Computed values

With PET-OMAD-S+D3(BJ) (machine-learned potential), we obtain for C$_{3}$H$_{12}$GaN (space group #160) a mean atomic volume of 9 Å^3/atom. Experiment gives it a volume of 9.78 Å³/atom (150 K, diffraction). With CHGNet 0.3.0 (machine-learned potential), we obtain for V$_{2}$GaC (space group #194) (under biaxial strain of +2% in the (0001) plane, other dimensions fixed) a strain energy per atom of 7.316 meV/atom and a ⟨σ$_{∥}$⟩ (tension positive) of 4.847 GPa. Calculations on VSn$_{2}$PtSe$_{8}$ (space group #156) with MS-PBEl (remark: doubtful: it includes the strain energy of another functional's geometry) yield a formation enthalpy of -0.4 eV per atom. Calculations on ZrMnZn$_{3}$Hg (space group #160) with MVS yield a magnetization M of 0.3 Bohr magnetons per atom. Calculations on Hf$_{6}$WSi (space group #200) with SevenNet-0 (machine-learned potential) (remark: without LO-TO splitting) yield an ω$_{max}$(Γ) of 163 cm⁻¹. With rev-vdW-DF2, we obtain for CrFeSe$_{2}$F$_{2}$ (space group #6) an average distance from the Cr site to its 3 nearest neighbors of 2.090 angstrom. With r2SCAN meta-GGA, we obtain for ScTaFeGe$_{2}$ (space group #12) (using the ScZrFeGe$_{2}$ cell parameters) a θ$_{D}$ from the mean sound velocity of 348.9 K. Calculations on ScIn$_{2}$YN$_{4}$ (space group #25) with optB88-vdW yield a hole conductivity effective mass (directional harmonic mean) of 1.323 mₑ. Calculations on Sr4ZnCdGe4O2S12 (space group P-4) with r2SCAN+rVV10 yield a formation enthalpy of -1.5 eV per atom. Calculations on SnF4 (space group C2/c) with r2SCAN+D3(BJ) yield a mean atomic volume of 11 Å^3/atom. Experimentally, SnF4 (I4/mmm) has a volume of 13.01 Å³/atom (diffraction). Calculations on MnSb4Se7 (space group C2/m) (spins 120° spiral) with DFT (PBEsol) (remark: doubtful) yield a ΔE vs. the calculation with initially parallel spins of -10.74 meV per Mn atom. With DFT (PBEsol), we obtain for K$_{2}$HfTaO$_{6}$ (space group #123) a unit-cell parameter a of 5.743 angstrom, a unit-cell parameter c of 4.059 angstrom, a calculated density of 6.618 g/cm³ and an average nearest-neighbor distance of 2.172 angstrom. Calculations on Mo4NiGaS8 (space group F-43m) with vdW-DF (remark: doubtful: it includes the strain energy of another functional's geometry) yield a formation enthalpy of -0.8 eV per atom. With mBJ, we obtain for Na$_{5}$FCl$_{4}$ (space group #139) a computed band-gap energy of 8.5 eV. With DFT (PBEsol), we obtain for Ba$_{3}$HfZr$_{2}$Sb$_{6}$ (space group #12) a θ$_{D}$ from the mean sound velocity of 211.3 K. Calculations on SrCaPd$_{2}$CuGe$_{3}$ (space group #1) (+1% uniaxial strain parallel to [001]) with HSE06 hybrid DFT yield a density of electronic states g(E) within roughly 0.4 eV on either side of the Fermi level of 0.407 states/eV per atom, a strain energy per atom of 0.486 meV/atom and an applied uniaxial stress (σ > 0 for tension) of 0.630 GPa.